{"formula": "HfZr3Ag2", "sg": "P4mm", "xc": "r2SCAN meta-GGA", "mean atomic volume [Å³/atom]": 21.1}
{"formula": "iron mononitride", "sg": "I4/mmm", "xc": "HSE06 hybrid DFT", "mean atomic volume [Å³/atom]": 9.5, "observed": "FeN (F-43m): volume 9.99 Å³/atom (diffraction)"}
{"formula": "Ca6ZrSe8", "sg": "Fm-3m", "case": "+2.4% biaxial strain in the (111) plane, other dimensions held", "xc": "HISS", "calculated band gap [eV]": 2.96}
{"formula": "Ta2VGeSi5", "sg": "C2", "xc": "PET-OMat-S (machine-learned potential)", "remark": "without LO-TO splitting", "highest phonon wavenumber at q = 0 (without LO–TO splitting) [cm-1]": 392}
{"formula": "BaAuGe2", "sg": "R-3m", "xc": "r2SCAN meta-GGA", "ρab (phonon-limited, 300 K) [μΩ-cm]": 29.39, "300 K lattice-scattering resistivity along c [μΩ-cm]": 38.93, "electron-phonon interaction constant lambda": 0.468, "electronic mean free path ℓ at 300 K [nm]": 7.421}
{"formula": "IrCu3Al2", "sg": "Cmmm", "xc": "optB88-vdW", "mean atomic volume [Å³/atom]": 13.4}
{"formula": "L10 VPt", "case": "+4.5% biaxial strain in the (100) plane, other dimensions held", "xc": "MEAM (force field)", "lowest zone-center optical phonon frequency (negative if imaginary) [cm-1]": 79.54}
{"formula": "CsKTe", "sg": "R-3m", "xc": "DFT-LDA", "polycrystalline shear modulus in the Voigt-Reuss-Hill approximation [GPa]": 5.08, "Young's modulus (Voigt–Reuss–Hill average) [GPa]": 13.58, "C11 [GPa]": 19.64, "C12 [GPa]": 9.77, "C13 [GPa]": 11.08}